First-principles data

1. Ti2MnRh2CoAl2 (space group P-4m2), iron incorporated on the cobalt sublattice (Fe_Co), 1 in 4: r²SCAN lattice constant a 4.200 Å, lattice constant c 5.946 Å, mean distance from the doped site to its 8 nearest neighbours 2.576 Å, change in volume per atom 0.025 %
2. Ge5Si2C (space group Cm): HSE density of states within about 0.4 eV of the Fermi level 0.027 states/eV per atom
3. Ta3Pd (space group Pm-3n), neutral C interstitial, 32-atom cell: r²SCAN+SOC density of states within about 0.4 eV of the Fermi level 0.854 states/eV per atom
4. θ-Al2Cu (space group I4/mcm), sodium incorporated on the aluminum sublattice (Na_Al), 3.12% Na: HSE12 (remark: doubtful) density of states within about 0.4 eV of the Fermi level 0.285 states/eV per atom
5. β-YDS, tin incorporated on the yttrium sublattice (Sn_Y), 1 in 6: GGA-PBEsol calculated gap between filled and empty levels 0.219 eV
6. CoPt2Ni intermetallic (space group I4/mmm), (100) facet, 3.8 Å film: GGA-PBEsol net magnetic moment 1.0 μB per atom
7. CuCNS (space group P6_3mc): r²SCAN lattice constant a 3.784 Å, lattice constant c 10.92 Å [experimental value: a = 3.856, c = 10.97 Å (β, 2H, single crystal, X-ray diffraction)]
8. barium magnesium fluoride (Ba2MgF6), film with its surfaces parallel to the (100) planes, about 8 Å thick (on the ordered crystal's own axes), with Br for the outermost F: N12 electron affinity 2.0 eV
9. stannic oxide(100) surface (space group Pnma), 9.2 Å film: rigid-ion Morse (force field) surface energy 1.3 J/m²
10. niobium copper phosphide (Nb6CuP2) (space group P-62m): HSE density of states within about 0.4 eV of the Fermi level 0.576 states/eV per atom
11. sodium lithium zinc selenide (NaLiZnSe2) (space group C2/m): SevenNet-l3i5 (machine-learned potential) volume 23 Å³ per atom
12. Co7Al (space group Fm-3m), neutral Al vacancy, 32-atom cell: HISS (remark: doubtful: the cells may be in different spin or electronic states, so their differences needn't come from the stated change) density of states within about 0.4 eV of the Fermi level 0.144 states/eV per atom, spin polarisation near the Fermi level 68.41 %, net spin moment of the cell 51.01 μB, largest spin moment on one atom 2.187 μB
13. barium copper oxide (Ba3Cu2O5) (space group Immm), (010) facet, 6.1 Å film: WC calculated smallest direct gap 0.265 eV
14. Ti3RhPt2 intermetallic (space group P4/mmm): WC calculated band gap 0.0 eV
15. RhCo2Al4 intermetallic (space group R-3m), neutral cobalt-site vacancy (V_Co), 28-atom cell: GGA-PBEsol density of states within about 0.4 eV of the Fermi level 0.501 states/eV per atom
16. lanthanum palladium copper germanide (La2PdCuGe2) (space group P-6m2), (11-20) facet, 8.6 Å film: DFT-LDA density of states within about 0.2 eV of the Fermi level 0.862 states/eV per atom
17. LaPtGa2Al (space group Imm2), (100) surface, 8.5 Å film: GGA-PBEsol work function 3.9 eV
18. zirconium silver sulfide (Zr2AgS4) (space group I4_1/amd), neutral zirconium-site vacancy (V_Zr), 28-atom cell, from the pure elements: GGA-PBEsol formation energy 3.9 eV
19. YRh4Ga6 intermetallic (space group P-6m2), platinum incorporated on the rhodium sublattice (Pt_Rh) (9-fold site), 1 in 12: r²SCAN density of states within about 0.4 eV of the Fermi level 0.362 states/eV per atom
20. Ce2CoIr3B4C2 (space group C222): GGA-PBEsol formation energy -0.6 eV per atom
21. Sr2TeI2 (space group P-3m1), antimony incorporated on the tellurium sublattice (Sb_Te), 1 in 7: r²SCAN+D3(BJ) (remark: doubtful) largest spin moment on one atom 0.520 μB
22. MnAl2 intermetallic (space group Fddd), (010) facet, 3.9 Å film: PET-OMat-S (machine-learned potential) surface energy 1.8 J/m²
23. PdAl intermetallic (space group P2_13), zinc incorporated on the aluminum sublattice (Zn_Al), 1 in 16: SevenNet-0 (machine-learned potential) substitution energy 0.7 eV
24. CaMg4Sn3 intermetallic (space group P4/mmm), cadmium incorporated on the magnesium sublattice (Cd_Mg), 12.5% Cd: r²SCAN+SOC density of states within about 0.4 eV of the Fermi level 0.205 states/eV per atom
25. Sn3AsTe2, film with its surfaces parallel to the (110) planes, about 12 Å thick (on the ordered crystal's own axes), with Ti for the outermost Sn: HSE12s net magnetic moment 0.2 μB per atom
26. Cu2Ga2SeTe3 (space group Cm): r²SCAN mean distance from Ga to its 4 nearest neighbours 2.608 Å
27. Sr2Au3Zn4Al intermetallic (space group C222), gallium incorporated on the zinc sublattice (Ga_Zn) (site 2 of 3), 1 in 12: r²SCAN+SOC density of states within about 0.4 eV of the Fermi level 0.417 states/eV per atom
28. TaMoN (space group P4/nmm), (101) surface, 8.6 Å film: r²SCAN+SOC (remark: doubtful: it includes the strain energy of another functional's geometry) surface energy 3.4 J/m²
29. Rb3Cd2Cl7 (space group I4/mmm), (100) surface, 7.8 Å film: HISS+SOC ionization potential 7.3 eV
30. Sn2Si3C2Ge3 (space group C2), neutral Ge-on-C antisite, 30-atom cell: HISS+SOC calculated widest gap near the Fermi level 0.747 eV, calculated gap between filled and empty levels 0.747 eV
31. calcium tin nitride (CaSnN2) (space group I-42d), neutral nitrogen-site vacancy (V_N), 32-atom cell: r²SCAN calculated widest gap near the Fermi level 1.391 eV, calculated gap between filled and empty levels 0.000 eV [experimental value: undoped CaSnN2 (R-3m): band gap 2.3 eV (UV-vis diffuse reflectance)]
32. D022 vanadium trialuminide (space group I4/mmm), silicon incorporated on the vanadium sublattice (Si_V), 1 in 9: r²SCAN density of states within about 0.4 eV of the Fermi level 0.396 states/eV per atom